DFT results

Crystal  Space group  System  Functional  Volume [Å³ per atom]  experiment
Sc7B2N5H2  R3m  -  r2SCAN meta-GGA  10.6  -
FeO(ClO4)  C2/c  -  r2SCAN+U+rVV10  12.9  -
Ni27Au14Ge10  P-3  -  r2SCAN meta-GGA  13.1  -
ScW₂Mo  P3m1  -  r2SCAN meta-GGA  17.8  -
Nb₄AsSe  Pmma  -  r2SCAN+rVV10  18.2  -
CuPt-type In₀.₅Ga₀.₅As  -  -  r2SCAN+rVV10  25.3  -
Ta₅C₃N₃  C2/m  -  r2SCAN meta-GGA  11.5  -
LaCuTe₂  R-3m  -  r2SCAN+rVV10  40.2  -
La₄Pd₂I₃  P-3m1  -  r2SCAN+rVV10  34.2  -
Ca₂BiI  I4₁/amd  -  r2SCAN+rVV10  34.4  -
Pb4ZnBeSi4O14  P-4  -  r2SCAN meta-GGA  13.5  -
CaIrSi  P4/nmm  -  r2SCAN meta-GGA  19.7  -
Ca₃SiO₄(O₂)  P2₁  spin-paired calculation  r2SCAN+rVV10  12.6  -
MgRh₂Si  Fm-3m  -  r2SCAN+rVV10  13.1  -
K₂BaP₄  Cmcm  spin-paired calculation  r2SCAN meta-GGA  28.4  -
CsCl-type TmIr  -  -  r2SCAN meta-GGA  18.9  volume 18.85 Å³/atom (diffraction)
CuAl₅Te₈  C2  -  r2SCAN+rVV10  30.2  -
Na₆WO₄(O₂)₂  P2₁/m  -  r2SCAN meta-GGA  14.6  -
WSiP₃  P-3m1  -  r2SCAN meta-GGA  18.4  -
Sc₅Bi₄Te  I4/m  -  r2SCAN+rVV10  26.4  -
GeSe (germanium(II) selenide)  P2₁3  -  r2SCAN+rVV10  23.6  GeSe (Pnma): volume 22.91 Å³/atom (diffraction)
Cs₂CuVTe₄  Fddd  -  r2SCAN+rVV10  37.4  -
K₂SiTeO₆  R3  -  r2SCAN+rVV10  13.3  -
SrAgAsS₃  Pmn2₁  -  r2SCAN meta-GGA  25.4  -